With PBE+D4, we obtain for a slab cut parallel to the (11-20) plane of KCaCO<sub>3</sub>F (ca. 8 Å thick, outermost oxygen exchanged for selenium) an electron affinity χ of 2.3 eV.

As measured, InSe (layered, R3m) has an electron affinity of 4.45 eV (few layers). Calculations on a sheet of epsilon-InSe [P-6m2] (1 layer) with PBE+D3(BJ) yield an electron affinity χ of 4.4 eV.

With PBE, we obtain for a nanosheet of PtS<sub>2</sub> [P-3m1, trigonal] (2-layer slab) an electron affinity χ of 4.8 eV.

Calculations on the (100) Bi<sub>2</sub>Se<sub>3</sub> surface [Pnma, orthorhombic] (11.7 Å thick film) with LDA yield an electron affinity χ of 4.6 eV.

With PBE, we obtain for the (11-20) HgAs<sub>2</sub>O<sub>6</sub> surface [P-31m, trigonal] (9.9 Å thick film) an electron affinity χ of 5.3 eV.

Calculations on the (10-10) 4H-SiC surface (10.7-Å-thick slab passivated with hydrogen) with HSEsol yield an electron affinity χ of 2.1 eV.

Calculations on the (010) ordered AlAs<sub>0.5</sub>P<sub>0.5</sub> surface [Pmc2<sub>1</sub>, orthorhombic] (13.6 Å thick film) with PBE+D3(BJ) yield an electron affinity χ of 3.9 eV.

With HSEsol, we obtain for a sheet of 3R-MoSSe [R3m] (1 layer) (remark: doubtful) an electron affinity χ of 4.2 eV.

Calculations on a nanosheet of WSSe [Imm2, orthorhombic] (thickness 1 layer) with rev-vdW-DF2 yield an electron affinity χ of 3.7 eV.

In experiments on TiO2 (rutile, P42/mnm), the electron affinity is 3.9 eV (approximate). Calculations on the (100) facet of TiO<sub>2</sub>(B) [C2/m, monoclinic] (11.7 Å thick film) with PBEsol yield an electron affinity χ of 4.8 eV.

Calculations on the (110) tetragonal SiS<sub>2</sub> surface [I-42d, tetragonal] (7.6 Å thick film) with PBEsol yield an electron affinity χ of 4.4 eV.

With LDA, we obtain for the (11-20) PbSnSeTe surface [R3m, rhombohedral] (6.6 Å thick film) an electron affinity χ of 4.3 eV.

With PBEsol, we obtain for the (010) surface of MgSiP2 [Pna21] (12.1 Å film) an electron affinity χ of 4.0 eV.

With PBEsol, we obtain for the (010) surface of InGaAlN3 [Cm] (4.9 Å film) an electron affinity χ of 4.3 eV.

With HSE06@PBE, we obtain for a freestanding sheet of AlCl3 [C2/m] (1 layer) an electron affinity χ of 1.9 eV.

Measurements on Bi2Te3 (R-3m) find an electron affinity of 5.2 eV. With PBE+D3, we obtain for a nanosheet of Bi<sub>2</sub>Te<sub>3</sub> [R-3m, rhombohedral] (3-layer slab) an electron affinity χ of 4.6 eV.

Calculations on the (010) ordered GeS<sub>0.5</sub>Te<sub>0.5</sub> surface [Cm, monoclinic] (6.0 Å thick film) with TPSS yield an electron affinity χ of 4.1 eV.

Calculations on the (0001) α-Bi surface (3.8 Å thick film) with PBEsol yield an electron affinity χ of 4.2 eV.

Calculations on a sheet of PbSnO2Cl2 [Pc] (2 layers) with rev-vdW-DF2 yield an electron affinity χ of 5.1 eV.

With LDA, we obtain for the (11-20) CdHg<sub>2</sub>S<sub>3</sub> surface [P3m1, trigonal] (4.2 Å thick film) an electron affinity χ of 4.4 eV.

With PBE, we obtain for a nanosheet of Ga<sub>6</sub>Te<sub>3</sub>SeS<sub>2</sub> (remark: doubtful) an electron affinity χ of 4.5 eV.

Calculations on the (11-20) ordered CdS<sub>0.5</sub>Se<sub>0.5</sub> surface [P3m1, trigonal] (8.4 Å thick film) with LAK yield an electron affinity χ of 4.0 eV.

In the lab, Sb2Se3 (Pnma) shows an electron affinity of 4.15 eV. Calculations on a nanosheet of Sb<sub>2</sub>Se<sub>3</sub> [Pnma, orthorhombic] (thickness 1 layer) with PBE0@PBE yield an electron affinity χ of 3.8 eV.

Calculations on the (11-20) B<sub>2</sub>NP surface [R3m, rhombohedral] (5.8 Å thick film) with PBEsol yield an electron affinity χ of 4.3 eV.